First-principles data

Task: estimate the PBE0@PBE result for the ordered AlP0.5As0.5(010) surface (Cm) (17.9-Å-thick slab).
Answer: E_vac − E_VBM 6.30 eV

Q: What does PET-OMat-S (machine-learned potential) give for ordered NiGe0.5Si0.5 (Pmc21)?
A: The bulk modulus B is 148 GPa.

Q: What does DFT (PBEsol) give for a Ni-for-Pd substitution (Ni_Pd) in LiPdAl2 (Fm-3m) (25% Ni doping) (remark: doubtful)?
A: The D(E) averaged from about 0.4 eV below to about 0.4 eV above EF is 0.221 states/eV per atom.

Experimentally, BiI3 (R-3) has an ionisation energy of 6 eV (film, ultraviolet photoelectron spectroscopy).
Q: What does DFT-LDA give for a sheet of rhombohedral BiI3 (R-3) (2 layers)?
A: The E_vac − E_VBM is 6.68 eV.

Experiment gives SiO2 (amorphous) an electron affinity of 0.9 eV (298 K).
Q: What does HSE06@PBE give for the (101) surface of alpha-cristobalite SiO2 (P41212) (8.0 Å film)?
A: The electron affinity χ is 2.58 eV.

Task: estimate the PET-OMat-S+D3(BJ) (machine-learned potential) result for a nanosheet of InAlS3 (Cm) (number of layers: 1).
Answer: cleavage energy Ecl 0.33 J m⁻²

Task: estimate the r2SCAN meta-GGA result for a slab model of the (100) surface of YPO4 (thickness ≈ 10 Å, Se substituted for the outermost O).
Answer: calculated VBM–CBM gap 2.27 eV

Q: What does DFT (PBEsol) give for a Ge-for-Ga substitution (Ge_Ga) in GaSb (P3m1) (1 of 18 replaced) (remark: doubtful)?
A: The energy of substitution is 0.75 eV.

Q: What does DFT (PBEsol) give for the (010) surface of MnP-type PdSi (Pnma) (10.4 Å film)?
A: The work function is 4.76 eV.

Task: estimate the DFT (PBE) result for the (100) surface of TaMnSi4 (C2/m) (3.9 Å film).
Answer: magnetization M 0.33 μB/atom

Q: What does DFT (PBE) give for the NiAl2(001) surface (Immm) (16.0-Å-thick slab)?
A: The γ_surf is 1.57 J m⁻².

Q: What does r2SCAN meta-GGA give for the ordered Sc0.5In0.5N(110) surface (P4/mmm) (9.1-Å-thick slab) (remark: doubtful: it includes the strain energy of another functional's geometry)?
A: The γ_surf is 1.08 J m⁻².

Task: estimate the vdW-DF2 result for the SeS(001) surface (P4/mmm) (11.0-Å-thick slab).
Answer: D(E) averaged from about 0.2 eV below to about 0.2 eV above EF 0.434 states/eV per atom

Q: What does HSE06@PBE give for the (001) surface of KNaTe (Pnma) (18.5 Å film)?
A: The E_vac − E_VBM is 4.04 eV.

Q: What does DFT (PBEsol) give for the TaWMo3(010) surface (Cm) (6.7-Å-thick slab)?
A: The γ_surf is 3.31 J m⁻².

Task: estimate the DFT (PBE) result for the Nb2CN(10-10) surface (R-3m) (5.4-Å-thick slab).
Answer: work function 4.25 eV